Calculated properties

formula	space group	case	method	remark	result	measured
W3SeS5	No. 9	-	r²SCAN+rVV10	-	shear elastic modulus 42 GPa; elastic modulus 101 GPa	-
Al3CuLa(001) surface	No. 11	-	r²SCAN	-	electron work function 2.6 eV	-
Zr3Hf6ScN12	No. 10	-	DFT-LDA	-	incompressibility 238 GPa	-
As2O5 (arsenic pentoxide)	No. 62	-	HSE	-	calculated bandgap energy 3.3 eV	-
beta-zinc pyrovanadate(13-1) surface	No. 12	-	r²SCAN	perhaps lowered by a distortion	specific surface energy 0.6 J/m2	-
Cu2SeS(111) surface	No. 115	-	r²SCAN	-	specific surface energy 0.5 J/m2	-
Th11O12Te10	No. 139	-	r²SCAN+rVV10	-	shear elastic modulus 50 GPa; elastic modulus 123 GPa	-
Mg4ON2	No. 227	-	r²SCAN+rVV10	-	incompressibility 117 GPa	-
Nb16CuGe4C8Se8	R3m	-	r²SCAN	-	magnetic moment 0.0 μB/atom	-
AgLu23SrBa11O48	No. 6	-	r²SCAN	-	theoretical density 8.62 g/cm3; formation energy ΔEcp relative to the most competing phases 58 meV/atom; cohesion energy 6.55 eV atom⁻¹	-
BaNiO3 (barium nickelate)	No. 62	-	r²SCAN+U	-	atomic volume 13 Å3/atom	BaNiO3 (P63mc): volume 13.20 Å³/atom (diffraction)
Ag3(SO4)4	P-1	-	HSE	-	calculated bandgap energy 1.6 eV	-
CsZr9Bi6N6	P31m	-	r²SCAN	-	theoretical density 7.79 g/cm3; formation energy ΔEcp relative to the most competing phases 63 meV/atom; cohesion energy 5.48 eV atom⁻¹; N(EF) 0.34 per eV per atom	-
Ag6Re2O8TeSe	P21	-	HSEsol	-	E_f -0.8 eV atom⁻¹	-
Al7KSi2F30	No. 148	-	r²SCAN	-	shear elastic modulus 42 GPa; elastic modulus 91 GPa	-
TlNbO4	P2/c	-	PBE0	-	calculated bandgap energy 4.4 eV	-
CaMgCo2Si2	P4/nmm	-	r²SCAN+rVV10	-	magnetic moment 0.0 μB/atom	-
TaO2F (tantalum dioxyfluoride)	No. 152	-	r²SCAN	-	E_f -3.3 eV atom⁻¹	-
Ni4SmLa3	No. 156	-	r²SCAN	-	atomic volume 25 Å3/atom	-
Na2Mo2O7	C2/m	-	GGA-PBEsol	-	atomic volume 16 Å3/atom	-
Y2TeO6	No. 150	-	HSE	-	calculated minimum direct band gap 5.42 eV; theoretical density 5.44 g/cm3; formation energy ΔEcp relative to the most competing phases -122 meV/atom	-
Hf5O9S	No. 29	-	HSE	-	calculated minimum direct band gap 3.27 eV	-
Tl3NbS4	Fdd2	(331) surface	r²SCAN+rVV10	perhaps lowered by a distortion	specific surface energy 0.3 J/m2	-
Mn9Al	P4/nmm	-	r²SCAN	-	atomic volume 15 Å3/atom	-